1. Pt4AuCu (P4/mmm): GGA-PBEsol elastic constant C33 282.1 GPa, elastic constant C44 71.96 GPa, Drude plasma energy (mean over directions) 6.210 eV, Drude plasma energy (in the basal plane) 6.660 eV, Drude plasma energy (along c) 5.193 eV, resistivity times mean free path, ρλ (mean over directions) 6.044 10⁻¹⁶ Ω m²
2. Ba2AlSi (Amm2): PBEsol+D3(BJ) (remark: doubtful: it includes the strain energy of another functional's geometry) formation energy -0.31 eV per atom
3. Cu2MgSiO4 (C2/m): r²SCAN+D3(BJ) formation energy -2.01 eV per atom
4. lutetium tantalate (P2/c), +1.6% uniaxial strain along [010]: r²SCAN lowest optical phonon at the zone centre (negative if imaginary) 77.61 cm⁻¹
5. VWCu2 (Cmmm): LDA density of states within about 0.2 eV of the Fermi level 0.949 states/eV per atom, mean Fermi velocity 3.862 10⁵ m/s
6. Pd5AgSi (P4/mmm): HSE bulk modulus 154 GPa
7. Ga3Al2AsSb4 (R3m): PET-OMAD-S (machine-learned potential) bulk modulus 52 GPa
8. Al3Rh3NiPd2Zn3 (Imm2): HSE formation energy -0.88 eV per atom
9. TiW5Al2C4 (P3m1): PET-OMAD-S (machine-learned potential) volume 12.2 Å³ per atom
10. MgCu2Se2 (R-3m): HSE volume 18.2 Å³ per atom
11. BaIrNiCu (R3m): PBEsol+DMFT largest lasting moment of a d shell in the paramagnet 0.182 μB, largest instantaneous moment of a d shell 1.004 μB, mass enhancement of the quasiparticles 1.239
12. La2AgAuIn2Ga4 (C2), -1.6% biaxial strain in the (001) plane: r²SCAN lowest optical phonon at the zone centre (negative if imaginary) 45.88 cm⁻¹
13. MgNiTh2N4 (Pmm2): GGA-PBEsol volume 14.6 Å³ per atom
14. SrZnPtO4 (P2/m): r²SCAN+D3(BJ) volume 13.6 Å³ per atom
15. SiGe7 (P-4m2), at 2 GPa: r²SCAN lowest optical phonon at the zone centre (negative if imaginary) 74.30 cm⁻¹
16. Pt2SSe2Te (P3m1): vdW-DF3-opt2 formation energy -0.37 eV per atom
17. MoSi2-type Au2Al (I4/mmm), -0.5% biaxial strain in the (001) plane: EAM (force field) energy relative to the unstrained cell 0.159 meV/atom, mean in-plane stress, positive in tension -0.279 GPa
18. LaAu2Ge2 (I4/mmm): MACE-MPA-0 (machine-learned potential) formation energy -0.60 eV per atom
19. Cs2ScO6Cl (Fm-3m): HSE calculated band gap 1.76 eV
20. Sr3CaO4 (Pm-3m), -0.5% uniaxial strain along [001]: HSE volume 16.4 Å³ per atom
21. Cd2Zn2STe2Se (Pm): GGA-PBEsol volume 27.1 Å³ per atom
22. lead tetrachloride (I-42m): r²SCAN+D3(BJ) volume 30.8 Å³ per atom; vs experiment: PbCl4 (C2/c): volume = 30.40 Å³/atom (150 K, diffraction)
23. Ti3Cu (P4/mmm): r²SCAN volume 15.7 Å³ per atom; vs experiment: volume = 15.53 Å³/atom (diffraction)
24. TiPtSi (Pnma): LDA formation energy -1.06 eV per atom